According to rigid-ion Morse (force field), Sc2O3 in R-3c, #167 (under uniaxial strain of +2% in the [0001] direction) has an atomic volume of 12 Å3/atom. In the lab, unstrained Sc2O3 (Ia-3) shows a volume of 11.80 Å³/atom (diffraction).
According to GGA-PBEsol, In6WO12 in R-3, #148 (under uniaxial strain of -0.5% in the [1-100] direction) has an atomic volume of 12 Å3/atom. When unstrained In6WO12 (R-3) is measured, the volume is 12.19 Å³/atom (diffraction).
At the r²SCAN level, BaHgPb in C2/m, #12 (+4.5% (001) biaxial strain) shows an atomic volume of 36 Å3/atom.
According to PET-OMat-S (machine-learned potential), alpha-Sn in Fd-3m (+0.75% biaxial strain in the (001) plane) has an atomic volume of 37 Å3/atom. In experiments on unstrained Sn (Fd-3m), the volume is 34.19 Å³/atom (diffraction).
According to GGA-PBEsol, Pt2Ge in P63/mmc has an atomic volume of 15 Å3/atom.
At the MACE-MPA-0 (machine-learned potential) level, La2CoTiS6 in P4/mmm shows an atomic volume of 20 Å3/atom.
According to GGA-PBEsol, ordered MgS0.875Se0.125 in P3m1, #156 (under uniaxial strain of +1% in the [0001] direction) has an atomic volume of 23 Å3/atom.
At the GGA-PBE level, ordered Ga0.5Al0.5N in P4/mmm, #123 shows an atomic volume of 9 Å3/atom.